## rhombohedral InAg3F6 in R-3
r2SCAN+rVV10 results
DOS effective mass of electrons m_de: 0.52 m_0
DOS effective mass m_d* for holes: 27.43 m_0
minimum interband spacing to the next-higher band over near-edge electron states: 2.46 eV
lightest principal electron mass: 0.42 m_0
heaviest principal electron mass: 0.59 m_0
energy separation between the CBM and the opposite-spin conduction band edge: 0.00 eV

## Hf3TeSe5 in P31m
r2SCAN+rVV10 results
computed bandgap: 0.59 eV

## orthorhombic Mo2SiS6 in Cmm2
evGW0 from r2SCAN results
minimum vertical QP gap in eigenvalue-only self-consistent GW with fixed W (evGW0): 2.44 eV

## tetragonal Al4GaCoZr(113) in P4/mmm, non-spin-polarized
DFT (r2SCAN) results
vacuum work function: 4.29 eV

## monoclinic Dy8Si8O27 in P2/m
DFT (r2SCAN) results
shear modulus: 62 GPa
modulus of elasticity: 164 GPa

## monoclinic SnMg7Ag2Te10(10-2) in P2
r2SCAN+rVV10 results
surface energy σ: 0.44 J/m^2

## tetragonal AlAuPd2 in P4/nmm
DFT (r2SCAN) results
atomic volume: 15.1 Å³ per atom

## Pb3CdRu4O14 in Pmna
DFT (r2SCAN) results
crystallographic density D_x: 8.32 g cm⁻³
signed distance to the hull of all other phases (positive above): 8 meV per atom
cohesive energy (E_coh): 4.60 eV/atom
N(E_F): 0.31 per eV per atom

## orthorhombic magnesium aluminium oxide(001) in Imma
DFT (r2SCAN) results
ionisation energy: 8.42 eV

## monoclinic In3Tl3SiS8 in Cc
hybrid DFT (HSE06) results
computed E_g (direct): 2.78 eV

## monoclinic NiY4Te3 in P2/c
DFT (r2SCAN) results
enthalpy of formation: -1.26 eV/atom

## monoclinic dibismuth tetroxide in P21
DFT (r2SCAN) results
atomic volume: 14.8 Å³ per atom
experiment: BiO2 (P21/m): volume 23.80 Å³/atom (298 K, diffraction)

## monoclinic Cd2Cs2O3 in P21/m
r2SCANh results
enthalpy of formation: -1.22 eV/atom

## rhombohedral germanium antimonide in R3m
DFT (r2SCAN) results
shear modulus: 21 GPa
modulus of elasticity: 52 GPa

## hexagonal WZr2Hf2C5 in P63/mmc
DFT (PBEsol) results
shear modulus: 195 GPa
modulus of elasticity: 471 GPa

## tetragonal Os6Y2Sr2NaSi6 in I4/mmm
DFT (r2SCAN) results
crystallographic density D_x: 7.99 g cm⁻³
signed distance to the hull of all other phases (positive above): 86 meV per atom
cohesive energy (E_coh): 5.82 eV/atom
N(E_F): 0.61 per eV per atom